formula & space group & system & method & remark & highest-frequency Γ mode without LO–TO splitting [cm-1] & expt. \\
\hline
Ti$_{4}$SnS$_{5}$Se$_{5}$ & No. 156 & - & r²SCAN+rVV10 & without LO-TO splitting & 366 & - \\
V$_{3}$Cu & No. 65 & pressurized to 5 GPa & HSE06 & without LO-TO splitting & 268 & - \\
manganese thiogallate & No. 82 & biaxially strained by -1.5% in the (001) plane & HSE06 & without LO-TO splitting & 363 & - \\
W5Mo & P4/mmm & on the lattice of Nb5Mo & r²SCAN & without LO-TO splitting & 208 & - \\
Ga$_{2}$BP$_{3}$ & No. 44 & - & PET-MAD-S 1.6 (machine-learned potential) & without LO-TO splitting & 673 & - \\
RhSn2 & I4/mcm & +3% biaxial strain in the (110) plane, other dimensions held & HSE06 & without LO-TO splitting & 200 & - \\
KTlPb$_{2}$Br$_{6}$ & No. 146 & - & SOGGA & without LO-TO splitting & 148 & - \\
Ba2OBrI & C2/m & - & r²SCAN & without LO-TO splitting & 406 & - \\
Li2TlPO4 & I-42m & -0.5% uniaxial strain along [100] & r²SCAN & without LO-TO splitting & 984 & - \\
CsCl$_{2}$ & No. 139 & - & PBEsol & without LO-TO splitting & 346 & - \\
SnPbSi & P-3m1 & - & MACE-MPA-0 (machine-learned potential) & without LO-TO splitting & 320 & - \\
L12 Fe$_{3}$Ge & - & biaxially strained by -1.6% in the (001) plane & PBEsol & without LO-TO splitting & 295 & - \\
KMnSe$_{2}$ & No. 119 & - & HISS & doubtful: it relaxed to a cell whose proportions differ from the given one's by over 8%; without LO-TO splitting & 221 & - \\
Si$_{3}$C & No. 44 & same cell size and shape as Ge$_{3}$C & PET-OMat-S (machine-learned potential) & without LO-TO splitting & 561 & - \\
ordered Mg$_{0.2}$Cd$_{0.4}$Zn$_{0.4}$S & No. 44 & biaxially strained by -1% in the (001) plane & PET-OMat-S (machine-learned potential) & without LO-TO splitting & 380 & - \\
ordered Rb$_{0.5}$K$_{0.5}$BiF$_{4}$ & No. 12 & - & PBEsol & without LO-TO splitting & 420 & - \\
ordered In$_{0.2}$Al$_{0.8}$N & No. 166 & - & r²SCAN & without LO-TO splitting & 817 & - \\
HgBiP & No. 160 & - & PBEsol & without LO-TO splitting & 235 & - \\
Ca$_{4}$As$_{2}$HBr & No. 166 & - & PET-OMAD-S (machine-learned potential) & without LO-TO splitting & 659 & - \\
AlB$_{3}$P$_{2}$Sb$_{2}$ & No. 35 & - & PBEsol & without LO-TO splitting & 620 & - \\
potassium hexafluorotantalate & No. 166 & same cell size and shape as TlTaF$_{6}$ & r²SCAN & without LO-TO splitting & 683 & - \\
Mg2AgGaSe4 & I-42m & +2.25% shear strain between [100] and [001] & r²SCAN & without LO-TO splitting & 282 & - \\
strontium orthogermanate & No. 139 & - & r²SCAN+D3(BJ)-ATM & without LO-TO splitting & 624 & - \\
cubic Hf3N4 & I-43d & +3% uniaxial strain along [110] & PET-MAD-S 1.6 (machine-learned potential) & without LO-TO splitting & 679 & - \\
HfIr$_{3}$ & No. 221 & - & optB88-vdW & without LO-TO splitting & 170 & - \\
cristobalite-type germanium dioxide & No. 92 & - & r²SCAN & without LO-TO splitting & 948 & GeO2 (rutile-type, P42/mnm): highest zone-centre phonon = 873 cm⁻¹ (300 K, micro-Raman spectroscopy) \\
Ga3PSb2 & P3m1 & - & r²SCAN & without LO-TO splitting & 345 & - \\
Pb2Sn2Se2STe & Cm & +3% biaxial strain in the (001) plane, other dimensions held & r²SCAN & doubtful: the cells may differ in a second way, such as a distortion that only some of them made, so their differences needn't come from the stated change; without LO-TO splitting & 171 & - \\
Nb$_{3}$Ru$_{2}$Mo$_{4}$ & No. 164 & - & PBEsol & without LO-TO splitting & 242 & - \\
MoN$_{2}$F$_{4}$ & No. 2 & uniaxially strained by +1.6% along [100], zero transverse strain & r²SCAN+rVV10 & doubtful: a control may not isolate what it is meant to, or may not be quite as described; without LO-TO splitting & 2415 & - \\
ZrRhP & No. 216 & - & r²SCAN & without LO-TO splitting & 255 & - \\
Hg$_{3}$SSe$_{2}$ & No. 156 & same cell size and shape as Cd$_{3}$SSe$_{2}$ & r²SCAN & without LO-TO splitting & 273 & - \\